Simulation summary

MoAu5 (P-62m), +1% equibiaxial strain in (0001) by GGA-PBEsol -> cell volume per atom 16.9 Å^3/atom
Sr2Zr3O8 (C2/m), at a pressure of 4 GPa by r2SCAN+D3(BJ)-ATM -> cell volume per atom 14.8 Å^3/atom
MgZnAl4Se8 (R3m) by GGA-PBEsol -> cell volume per atom 21.7 Å^3/atom
C5H5BO4 (P21/c), -1.2% equibiaxial strain in (001) by r2SCAN+D3(BJ)-ATM -> cell volume per atom 9.4 Å^3/atom; vs lab value: unstrained C5H5BO4 (P21/c): volume 9.85 Å³/atom (100 K, diffraction)
BaPbUCoO6 (P4/nmm) by PBEsol+U -> cell volume per atom 14.8 Å^3/atom
HfTi2C4 (Immm) by MACE-MPA-0 (machine-learned potential) -> cell volume per atom 9.4 Å^3/atom
NbSe2 (P63mc), uniaxially strained by -1% along [11-20] by GFN1-xTB (tight binding) (remark: doubtful: it relaxed to a cell whose proportions differ from the given one's by over 8%) -> cell volume per atom 17.6 Å^3/atom; vs lab value: unstrained NbSe2 (P-6m2): volume 22.24 Å³/atom (diffraction)
WAl3 (I4/mmm) by r²SCAN -> cell volume per atom 14.9 Å^3/atom
AgCuBi (I4/mmm), uniaxially strained by +2.4% along [100] by LDA -> cell volume per atom 19.3 Å^3/atom
Cr2Pd3Pt5 (Pm), moments aligned ferromagnetically by r2SCAN+rVV10 -> cell volume per atom 14.7 Å^3/atom
CsCl-type RhIn (Pm-3m), +0.5% equibiaxial strain in (110) by SevenNet-0 (machine-learned potential) -> cell volume per atom 17.1 Å^3/atom; vs lab value: unstrained RhIn (Pm-3m): volume 16.32 Å³/atom (diffraction)
Al3Co2Cu2 (I4/mmm), at a pressure of 3 GPa by r²SCAN -> cell volume per atom 12.0 Å^3/atom
Ta15Ru (Pm-3m), at a pressure of 5 GPa by GGA-PBEsol -> cell volume per atom 17.0 Å^3/atom
InBiS2 (R-3m), +2.4% equibiaxial strain in (0001) by WC -> cell volume per atom 26.9 Å^3/atom
BaTi2O5 (Pnma), +1.5% biaxial strain in the (100) plane by MACE-MPA-0 (machine-learned potential) -> cell volume per atom 14.4 Å^3/atom; vs lab value: unstrained BaTi2O5 (C2): volume 12.70 Å³/atom (293 K, diffraction)
Pd2Ni2GeTi (P4mm) by GGA-PBEsol -> cell volume per atom 13.6 Å^3/atom